First-principles data

Q: What does PET-OMAD-S+D3(BJ) (machine-learned potential) give for As1 Bi2 Se2 (C2/m) (at p = 2 GPa)?
A: The atomic volume is 24 Å^3/atom.

Task: estimate the MACE-MPA-0 (machine-learned potential) result for Co1 Cu4 Hf1 (F$\bar{4}$3m) (remark: without LO-TO splitting).
Answer: highest phonon wavenumber at q = 0 (without LO–TO splitting) 320 1/cm

Task: estimate the r²SCAN+rVV10 result for Ag1 Au3 Cr2 Ni2 (Fmmm).
Answer: net magnetic moment μ 1.1 μ_B/atom

Q: What does DFT-HSE06 give for Hf2 In2 O7 (C2/m) (at the lattice parameters of Ga$_2$Hf$_2$O$_7$) (remark: doubtful)?
A: The hole effective mass (harmonic mean over directions) is 1.807 m_0.

Task: estimate the MACE-MPA-0 (machine-learned potential) result for Eu1 Ni4 Sb2 (I4/mcm).
Answer: ΔH$_f$ -0.4 eV/atom

Q: What does DFT-r2SCAN give for Fe7 Pt1 (I4/mmm)?
A: The electronic density of states near the Fermi level (within about 0.2 eV) is 0.391 states/eV per atom, the spin polarization around the Fermi energy is -35.11 %, the Voigt–Reuss–Hill shear modulus is 79.13 GPa, the modulus of elasticity (Hill average) is 209.0 GPa, the elastic constant C$_{11}$ is 311.4 GPa and the elastic constant C$_{12}$ is 107.2 GPa.

Q: What does DFT (LDA) give for 2H-YCuO2 (P63/mmc) (+2.4% biaxial strain in the (10-10) plane, other dimensions held)?
A: The calculated lowest direct band-gap energy E$_{dir}$ is 2.441 eV.

Task: estimate the MS1 result for D0a TaNi$_3$.
Answer: electronic density of states near the Fermi level (within about 0.2 eV) 0.600 states/eV per atom

Q: What does v2-sregTM give for Ba1 O6 Pb1 Ta2 (P4/mmm) (-1% equibiaxial strain in (001))?
A: The electronic density of states near the Fermi level (within about 0.2 eV) is 0.334 states/eV per atom.

Task: estimate the DFT-PBEsol result for cubic perovskite LaGaO$_3$.
Answer: atomic volume 12 Å^3/atom
In the lab, LaGaO3 (Pnma) shows a volume of 11.78 Å³/atom (diffraction).

Q: What does OFR2 give for Pd2AuAgSn4 (P-3m1) (+1% uniaxial strain along [0001]) (remark: doubtful)?
A: The strain energy per atom is 0.249 meV per atom.

Q: What does SCAN+rVV10 give for Co1 Ir2 Nb1 (P4/mmm)?
A: The atomic volume is 13 Å^3/atom.

Q: What does WC give for Ba2 Cd1 F2 Se2 (P$\bar{4}$m2) (sheared by +3.6% between the [100] and [001] axes)?
A: The strain energy per atom is 3.096 meV per atom and the tangential stress is 1.130 GPa.

Task: estimate the DFT-HSE06 result for As5 Ga6 P1 (C2).
Answer: atomic volume 22 Å^3/atom

Q: What does DFT-PBEsol give for Al5 Co4 Mn1 (P4/mmm) (at the lattice parameters of MnCo$_4$Ga$_5$)?
A: The net magnetic moment μ is 0.2 μ_B/atom.

Q: What does PET-OMat-S (machine-learned potential) give for Co1 Cu2 Ga1 Sc4 (R$\bar{3}$m)?
A: The atomic volume is 17 Å^3/atom.

Task: estimate the DFT-r2SCAN result for Ga3 Pt1 Y4 (Imm2).
Answer: unit-cell parameter a 3.965 Å, cell length b 4.340 Å, unit cell dimension c 21.80 Å, D$_{calc}$ 6.728 g/cm³, mean NN distance 2.838 Å and shortest Pt–neighbor distance in the first coordination shell 2.781 Å

Q: What does MACE-MPA-0 (machine-learned potential) give for Al3 Co6 Mo1 Ta2 (P4/mmm)?
A: The elastic constant C$_{44}$ is 92.30 GPa, the polycrystalline Poisson's ratio ν (Hill average) is 0.321, the speed of sound (longitudinal, polycrystalline) is 5.872 km/s, the S-wave velocity of the polycrystalline material is 3.014 km/s and the elastic Debye temperature θ$_D$ is 430.0 K.

Q: What does DFT-HSE06 give for C$_{10}$H$_{10}$FeN$_4$O$_{10}$ (P$\bar{1}$) (at p = 4.5 GPa)?
A: The calculated band-gap energy is 2.0 eV.

Q: What does HSE12+SOC give for Au1 Ca1 Mg3 (I4mm)?
A: The electronic density of states near the Fermi level (within about 0.2 eV) is 0.446 states/eV per atom.

Task: estimate the DFT-r2SCAN result for La2Pt3ZnSn4 (P-4m2).
Answer: ΔH$_f$ -0.9 eV/atom

Q: What does DFT-PBEsol give for Pd2PtGa2 (C2)?
A: The electronic density of states near the Fermi level (within about 0.2 eV) is 0.202 states/eV per atom.

Task: estimate the PET-MAD-S 1.6 (machine-learned potential) result for Ni1 Ta7 (I4/mmm) (at p = 4.5 GPa).
Answer: atomic volume 17 Å^3/atom

Q: What does MACE-MPA-0 (machine-learned potential) give for Mn6B2Si (Immm)?
A: The lowest zone-center optical phonon frequency (negative if imaginary) is 95.71 1/cm.

Task: estimate the AM05 result for B4 N1 P2 Sb1 (P3m1).
Answer: electronic density of states near the Fermi level (within about 0.2 eV) 0.117 states/eV per atom

Task: estimate the DFT (LDA) result for Pb2 S3 Sn1 (Pmmn) (+1% equibiaxial strain in (001)).
Answer: strain energy per atom 2.660 meV per atom and mean in-plane stress σ$_∥$ (positive = tensile) 1.660 GPa

Q: What does rVV10+SOC give for Mn1 Rh3 Sc2 (P$\bar{3}$m1)?
A: The electronic density of states near the Fermi level (within about 0.2 eV) is 0.293 states/eV per atom, the maximum local spin moment is 3.692 μ_B and the largest single-atom μ$_{orb}$ (magnitude) is 0.022 μ_B.

Q: What does vdW-DF2 give for Al8 Co1 Pt2 Ru5 (I4/mmm) (+1% equibiaxial strain in (100))?
A: The electronic density of states near the Fermi level (within about 0.4 eV) is 0.484 states/eV per atom.

Task: estimate the PET-OMat-S (machine-learned potential) result for B1 Pt3 Sr1 (P4mm).
Answer: atomic volume 17 Å^3/atom

Task: estimate the MACE-MPA-0 (machine-learned potential) result for Al1 As2 B5 N4 (R3).
Answer: K$_0$ 130 GPa

Q: What does r²SCAN+D3(BJ) give for Nb3ReS8 (P-6m2)?
A: The electronic density of states near the Fermi level (within about 0.4 eV) is 0.631 states/eV per atom.

Task: estimate the DFT-PBEsol result for As2 W1 (I4/mcm).
Answer: elastic constant C$_{33}$ 256.2 GPa, elastic constant C$_{44}$ 76.58 GPa, polycrystalline Poisson's ratio ν (Hill average) 0.298, speed of sound (longitudinal, polycrystalline) 5.041 km/s, S-wave velocity of the polycrystalline material 2.702 km/s and elastic Debye temperature θ$_D$ 352.7 K